DFT results

PET-OMat-S (machine-learned potential) gives InGa3Sb2As2 (space group R3m) a shear modulus (Hill average) of 28.04 GPa, a Young's modulus (Hill average) of 70.38 GPa, an elastic constant C11 of 90.25 GPa, an elastic constant C12 of 29.76 GPa, an elastic constant C13 of 23.02 GPa and an elastic constant C33 of 99.03 GPa.
LDA gives LiSrP (space group P-6m2) (+1.2% biaxial strain in the (11-20) plane) an energy relative to the unstrained cell of 1.982 meV/atom and a mean in-plane stress, positive in tension of 1.320 GPa.
r2SCAN gives InAl3P2As2 (space group Amm2) (+3.6% uniaxial strain along [100]) a volume of 23.3 Å³ per atom.
PBEsol gives Cd6S2SeTe3 (space group P3m1) (remark: without LO-TO splitting) a highest zone-center phonon of 274 cm⁻¹.
LDA gives ZnSbSe (space group Pmn2_1) a formation energy of -0.14 eV per atom.
HSE06 predicts that AlB2PAs2 (space group Imm2) (at 15 GPa) has a calculated smallest direct gap of 1.812 eV.
HSE06 gives TaPd (space group P4/nmm) (-0.8% uniaxial strain along [100]) a lowest optical phonon at the zone centre (negative if imaginary) of 137.7 cm⁻¹.
LDA gives La2Fe2Al2C (space group C2/m) (+1.6% biaxial strain in the (001) plane) a volume of 18.1 Å³ per atom.
LDA+SOC predicts that Fr2YInI6 (space group Fm-3m) has a volume of 45.6 Å³ per atom.
HSE06 predicts that Fe3Co4Ge (space group P4/mmm) has a lowest optical phonon at the zone centre (negative if imaginary) of 168.6 cm⁻¹.
AM05+U predicts that SrZnTeO5 (space group C2/c) (remark: doubtful) has a hole mass (harmonic mean over directions) of 2.311 m_e.
rev-vdW-DF2 gives Rb2SrCd2S4 (space group C2/m) (remark: doubtful: it includes the strain energy of another functional's geometry) a formation energy of -1.27 eV per atom.
AM05 predicts that ThCr2Si2-type SrRh2As2 has a calculated band gap of 0.00 eV.
r2SCAN predicts that VAu3Cu2 (space group P4/mmm) (remark: not the ground state; doubtful) has a resistivity times mean free path, ρλ (along c) of 15.19 10⁻¹⁶ Ω m².
PBEsol predicts that InAl3AsBi3 (space group Amm2) has a shear modulus (Hill average) of 22.32 GPa, a Young's modulus (Hill average) of 57.58 GPa, a Poisson's ratio (Hill average) of 0.290, a longitudinal speed of sound in a polycrystal of 3.537 km/s, a transverse speed of sound in a polycrystal of 1.925 km/s and an elastic Debye temperature of 203.7 K.
r2SCAN gives Al5As4Sb (space group I-4m2) a lowest optical phonon at the zone centre (negative if imaginary) of 64.79 cm⁻¹, a mean lattice thermal conductivity at 300 K of 47.92 W/(m K), a lattice thermal conductivity across the c axis at 300 K of 57.08 W/(m K) and a mean lattice thermal conductivity at 300 K with a single isotope of each element of 48.45 W/(m K).
PET-OMat-S (machine-learned potential) gives YAgTe2 (space group P2_12_12_1) a lowest optical phonon at the zone centre (negative if imaginary) of 30.72 cm⁻¹.
r2SCAN gives CsPdO6Br (space group P312) a lowest optical phonon at the zone centre (negative if imaginary) of 52.28 cm⁻¹.
MACE-MPA-0 (machine-learned potential) gives SrPtO3 (space group Imma) (-1% biaxial strain in the (100) plane) an energy relative to the unstrained cell of 2.086 meV/atom and a mean in-plane stress, positive in tension of -2.543 GPa.
HSE06 predicts that PbSi2CGe2 (space group Imm2) has a calculated band gap of 0.00 eV.
r2SCAN gives LaAu2ZnAl (space group I-4m2) a formation energy of -0.71 eV per atom.
MACE-MPA-0 (machine-learned potential) gives Cd3Hg2Se4Te (space group Cm) a bulk modulus of 38 GPa.
r²SCAN+SOC gives V5Sn (space group Cmmm) a density of states within about 0.2 eV of the Fermi level of 0.864 states/eV per atom.
PBEsol+D3(BJ) predicts that CsRb2P (space group Fm-3m) (remark: without LO-TO splitting) has a highest zone-center phonon of 127 cm⁻¹.
PBEsol predicts that Zn3CoN (space group P4/mmm) (+1% uniaxial strain along [001]) has a density of states within about 0.2 eV of the Fermi level of 0.377 states/eV per atom, a spin polarisation near the Fermi level of -1.96 %, a largest spin moment on one atom of 0.576 μB, an energy relative to the unstrained cell of 0.923 meV/atom and a uniaxial stress, positive in tension of 2.445 GPa.
Measurements on RbCl (Fm-3m) find a volume of 35.63 Å³/atom (diffraction). LDA predicts that rock-salt RbCl (space group Fm-3m) has a volume of 32.6 Å³ per atom.
r²SCAN+D3(BJ) predicts that In3AlSb4 (space group Pm) has a calculated smallest direct gap of 0.558 eV.
r²SCAN+rVV10 predicts that InSe2 (space group C2/m) has a calculated band gap of 0.49 eV.
MACE-MPA-0 (machine-learned potential) predicts that MgNb2Ti (space group P4/mmm) (on the lattice of MgZr2Ti) has a lowest optical phonon at the zone centre (negative if imaginary) of 83.89 cm⁻¹.
rVV10 predicts that As4Se3Te3 (space group Cm) has a volume of 27.1 Å³ per atom.
r²SCAN+rVV10 gives WTaAl10 (space group P312) a calculated band gap of 0.00 eV.
MACE-MPA-0 (machine-learned potential) predicts that epsilon-Co3N (+0.75% uniaxial strain along [0001]) has a lowest optical phonon at the zone centre (negative if imaginary) of 109.1 cm⁻¹.